Simulation summary

Task: estimate the DFT-HSE06 result for LiTlTe [Pnma, No. 62].
Answer: calculated E<sub>g</sub> 1.51 eV

Q: What does DFT-HSE06 give for In<sub>4</sub>As<sub>2</sub>Se<sub>3</sub> [Imm2, No. 44]?
A: The calculated E<sub>g</sub> is 0.92 eV.

Q: What does DFT-r2SCAN give for SrB<sub>2</sub>O<sub>3</sub>F<sub>2</sub> [P321, No. 150]?
A: The calculated E<sub>g</sub> is 8.19 eV.

Q: What does DD-r²SCANH with spin-orbit coupling give for Pb3IF5 [P4/nmm]?
A: The calculated E<sub>g</sub> is 3.69 eV.

Task: estimate the DD-r²SCANH with spin-orbit coupling result for CdSb<sub>2</sub>O<sub>4</sub> [C2/m, No. 12].
Answer: calculated E<sub>g</sub> 4.01 eV

Task: estimate the GW (G0W0@r²SCAN) result for MgCN2 [R-3m] (start: r²SCAN).
Answer: calculated E<sub>g</sub> 6.74 eV

Experiment gives PtTl2 (C16, I4/mcm) a band gap of 0 eV (a metal, no gap).
Task: estimate the DFT-r2SCAN result for PtTl<sub>2</sub> [Fm-3m, No. 225].
Answer: calculated E<sub>g</sub> 0.00 eV

Q: What does r²SCAN+rVV10 give for SbB4As3O16 [P-4]?
A: The calculated E<sub>g</sub> is 4.42 eV.

As measured, BiOF (P4/nmm) has a band gap of 3.93 eV (powder, diffuse reflectance).
Q: What does DFT-HSE06 give for bismuth oxyfluoride [P2<sub>1</sub>3, No. 198]?
A: The calculated E<sub>g</sub> is 4.42 eV.

Q: What does DFT-HSE06 give for Na<sub>3</sub>SnSb<sub>3</sub>Te<sub>7</sub> [R3, No. 146]?
A: The calculated E<sub>g</sub> is 1.01 eV.

Task: estimate the DFT-r2SCAN result for α-aluminum oxyhydroxide.
Answer: calculated E<sub>g</sub> 6.63 eV

Q: What does r²SCAN+rVV10 give for Li<sub>2</sub>MgSnTe<sub>4</sub> [I-4, No. 82]?
A: The calculated E<sub>g</sub> is 1.49 eV.

Task: estimate the r²SCAN+rVV10 result for SnSrGeSe3S [Ama2, no. 40].
Answer: calculated E<sub>g</sub> 1.54 eV

Task: estimate the r²SCANh result for Tl<sub>2</sub>CdAs<sub>2</sub>Te<sub>5</sub> [R3m, No. 160].
Answer: calculated E<sub>g</sub> 0.71 eV

Task: estimate the DFT-HSE06 result for Li<sub>2</sub>Pt [Fm-3m, No. 225].
Answer: calculated E<sub>g</sub> 0.27 eV

Q: What does DFT-HSE06 give for BiAl(BO3)2 [C2]?
A: The calculated E<sub>g</sub> is 5.54 eV.

Q: What does DFT-r2SCAN give for Bi(HCO<sub>2</sub>)<sub>3</sub> [R3m, No. 160]?
A: The calculated E<sub>g</sub> is 4.13 eV.

Q: What does DFT-HSE06 give for RbGaH4 [I41/amd]?
A: The calculated E<sub>g</sub> is 5.49 eV.

Task: estimate the DFT-HSE06 result for TlF [Pbcm].
Answer: calculated E<sub>g</sub> 3.71 eV

Measurements on ScP (Fm-3m) find a band gap of 1.1 eV.
Q: What does DFT-r2SCAN give for rock-salt ScP [Fm-3m]?
A: The calculated E<sub>g</sub> is 0.00 eV.

Task: estimate the DFT-r2SCAN result for Ba<sub>3</sub>Bi<sub>2</sub>ZrO<sub>9</sub> [P3c1, No. 158].
Answer: calculated E<sub>g</sub> 0.95 eV

Task: estimate the GW (G0W0@r²SCAN) result for KLaSiSe<sub>4</sub> [P2<sub>1</sub>, No. 4] (start: r²SCAN).
Answer: calculated E<sub>g</sub> 3.66 eV

Q: What does DFT-HSE06 give for RbSbB<sub>2</sub>O<sub>6</sub> [Pmn2<sub>1</sub>, No. 31]?
A: The calculated E<sub>g</sub> is 4.84 eV.

Task: estimate the DFT-HSE06 result for Ga3O3(AsO4) [R3m].
Answer: calculated E<sub>g</sub> 4.65 eV

Q: What does DFT-HSE06 give for Li2CeIBr5 [Cm]?
A: The calculated E<sub>g</sub> is 2.18 eV.

Task: estimate the DFT-PBE result for BaAuSi [P-6m2, No. 187].
Answer: calculated E<sub>g</sub> 0.00 eV

Q: What does DFT-HSE06 give for AgCuGa2O4 [R-3m]?
A: The calculated E<sub>g</sub> is 1.66 eV.

Task: estimate the DFT-HSE06 result for AlSiSbTe [P3m1, No. 156].
Answer: calculated E<sub>g</sub> 1.45 eV

Q: What does DFT-HSE06 give for Pb<sub>2</sub>PaO<sub>4</sub>Cl [P4/mmm, No. 123]?
A: The calculated E<sub>g</sub> is 3.35 eV.

Q: What does DFT-HSE06 give for Ca<sub>2</sub>MgN<sub>2</sub> [Cmc2<sub>1</sub>, No. 36]?
A: The calculated E<sub>g</sub> is 2.54 eV.

Task: estimate the DFT-HSE06 result for K<sub>2</sub>Nb<sub>3</sub>Br<sub>9</sub> [C2/m, No. 12].
Answer: calculated E<sub>g</sub> 1.43 eV

Task: estimate the r²SCAN+rVV10 result for BeV<sub>2</sub>O<sub>6</sub> [C2, No. 5].
Answer: calculated E<sub>g</sub> 3.10 eV